Simulation summary

ordered YAl₀.₅In₀.₅Br₄ (space group #2) by r2SCAN+rVV10 -> hole effective mass (harmonic mean over directions) 0.633 m_e
cubic TiCrNiAl (space group F$\bar{4}$3m), +2.4% uniaxial strain along [001] by AM05 -> net magnetization 0.28 μB per atom
D022 TaPt$_3$ by HSE06 -> volume 15.5 Å^3/atom [expt.: TaPt3 (Pmmn): volume = 15.39 Å³/atom (diffraction)]
hexagonal Cr$_3$N (space group P6$_3$22), -4.5% biaxial strain in the (0001) plane by HSE06 -> minimum optical phonon frequency ω$_{min}$ at the Γ point (imaginary modes negative) 72.61 cm^-1
rhombohedral Ga$_4$AlPSb$_4$ (space group R3m) by OFR2 (remark: doubtful: it includes the strain energy of another functional's geometry) -> formation energy per atom -0.20 eV/atom
Mg3BN3 (space group P4/mmm) by HSE06 -> calculated band gap 1.21 eV
cubic BaY$_3$Pd (space group Pm$\bar{3}$m) by PBEsol -> volume 33.9 Å^3/atom
orthorhombic TiSi$_3$C$_4$ (space group Pmm2) by GFN1-xTB (tight binding) -> Debye temperature from elastic constants 768.2 K
rhombohedral cadmium carbodiimide (CdCN$_2$) (space group R$\bar{3}$m) by HSE06 (remark: doubtful: differences from other cells or methods may come from unequal k-meshes, smearings or other settings; without LO-TO splitting) -> highest phonon wavenumber at q = 0 (without LO–TO splitting) 2087 cm^-1
trigonal Cd$_3$HgBi$_4$As$_4$ (space group P3m1) by MACE-MPA-0 (machine-learned potential) -> volume 28.5 Å^3/atom
tetragonal CsRbAu$_2$H$_6$ (space group I$\bar{4}$m2) by PBEsol -> calculated band gap 2.25 eV
monoclinic MgZn$_5$CdO$_7$ (space group Cm) by r2SCAN -> electron effective mass m* 0.20 m_e